{"compound": "monoclinic GaAuSe2O8", "space_group": "C2/m, no. 12", "method": "r2SCAN+D4", "calculated direct gap Eg,dir [eV]": 1.791}
{"compound": "monoclinic ordered CdS0.75Te0.125Se0.125", "space_group": "Pm, no. 6", "method": "evGW0@r2SCAN", "calculated direct gap Eg,dir [eV]": 1.964}
{"compound": "trigonal Ge2As2Te5", "space_group": "P-3m1, no. 164", "method": "r2SCAN+rVV10", "unit-cell edge length a [Å]": 4.113, "c-axis length [Å]": 16.86, "mass density [g/cm^3]": 6.273, "mean distance to the closest neighbouring atom [Å]": 2.886, "observed": "a = 4.084, c = 17.01 Å (trigonal), density = 6.3 g/cm³ (trigonal, X-ray density)"}
{"compound": "MgLa2SiO6", "space_group": "R-3", "method": "LAK", "volume [Å³/atom]": 11.3}
{"compound": "rhombohedral ordered Cs0.5K1.5S0.5Se0.5", "space_group": "R3m, no. 160", "method": "AM05", "remark": "doubtful: it includes the strain energy of another functional's geometry", "Cs4SSe–K4SSe mixing energy (R-3m endmembers as reference) [meV per atom]": 16.98}
{"compound": "monoclinic ordered GaP0.5As0.5", "space_group": "Cm, no. 8", "method": "PBEsol+D3(BJ)", "volume [Å³/atom]": 21.2}
{"compound": "triclinic ordered In0.5Ga2.5N2As", "space_group": "P1, no. 1", "method": "r2SCAN+SOC", "remark": "doubtful: it includes the strain energy of another functional's geometry", "E_form [eV per atom]": -0.29}
{"compound": "tetragonal B2PAs", "space_group": "P-4m2, no. 115", "system": "sheared by +1.5% between the [100] and [001] axes", "method": "PBEsol", "remark": "without LO-TO splitting", "maximum zone-center phonon frequency (no LO-TO splitting) [cm-1]": 765}
{"compound": "monoclinic PbSn2GeSe8", "space_group": "P2/m, no. 10", "method": "HSE03", "calculated band gap Eg [eV]": 0.00}
{"compound": "ZrZn2Si", "space_group": "P4/mmm", "method": "PBEsol", "volume [Å³/atom]": 15.4}
{"compound": "LaRu2B2", "space_group": "Fddd", "method": "PBEsol", "Debye temperature from elastic constants [K]": 363.1, "observed": "LaRu2B2 (LaRu2B2-type orthorhombic, F222): Debye temperature = 343 K (ceramic, calorimetric, heat capacity)"}
{"compound": "orthorhombic ordered Mg0.75Hg0.25S", "space_group": "Cmmm, no. 65", "method": "PBEsol", "calculated band gap Eg [eV]": 0.17}
{"compound": "tetragonal CuEuSF", "space_group": "P4/nmm, no. 129", "method": "SevenNet-l3i5 (machine-learned potential)", "remark": "without LO-TO splitting", "maximum zone-center phonon frequency (no LO-TO splitting) [cm-1]": 289}
{"compound": "1T-titanium diselenide", "space_group": "P-3m1, no. 164", "system": "+3.6% uniaxial strain parallel to [11-20]", "method": "r2SCAN+D3(BJ)", "calculated band gap Eg [eV]": 0.00, "observed": "unstrained TiSe2 (P-3m1): band gap = 0.07 eV"}
{"compound": "trigonal ordered Sn0.375Ge0.25Si0.375", "space_group": "P3m1, no. 156", "system": "at 1 GPa", "method": "OFR2", "volume [Å³/atom]": 25.2}
{"compound": "cubic SnZrBa2O6", "space_group": "Fm-3m, no. 225", "method": "r2SCAN", "E_form [eV per atom]": -3.06}
{"compound": "rhombohedral ordered Sr0.5Ca0.5O", "space_group": "R-3m, no. 166", "method": "RPA@r2SCAN", "E_form [eV per atom]": -3.11}
{"compound": "hexagonal Ru5W", "space_group": "P-62m, no. 189", "method": "r2SCAN", "volume [Å³/atom]": 13.9}
{"compound": "rhombohedral MnFeO3", "space_group": "R-3, no. 148", "method": "PBEsol", "lowest optical-branch frequency at the BZ center (negative for an imaginary mode) [cm-1]": 167.0}
{"compound": "In2Al2PAs3", "space_group": "P-4m2", "method": "PET-OMAD-S (machine-learned potential)", "incompressibility [GPa]": 62}
{"compound": "trigonal Zn2Rh3Sb", "space_group": "P-3m1, no. 164", "system": "+3% [11-20] uniaxial strain, lateral dimensions fixed", "method": "r2SCAN", "density of electronic states g(E) within roughly 0.2 eV on either side of the Fermi level [states/eV per atom]": 0.542, "energy relative to the unstrained structure [meV per atom]": 10.68, "uniaxial stress (tension positive) [GPa]": 7.475}
{"compound": "rhombohedral nickel carbide", "method": "r2SCAN", "volume [Å³/atom]": 9.6}
{"compound": "half-Heusler IrZrAs", "method": "LDA", "E_form [eV per atom]": -0.94}
{"compound": "monoclinic ZnMgNa2STe2", "space_group": "Cm, no. 8", "method": "PET-OMAD-S (machine-learned potential)", "remark": "without LO-TO splitting", "maximum zone-center phonon frequency (no LO-TO splitting) [cm-1]": 373}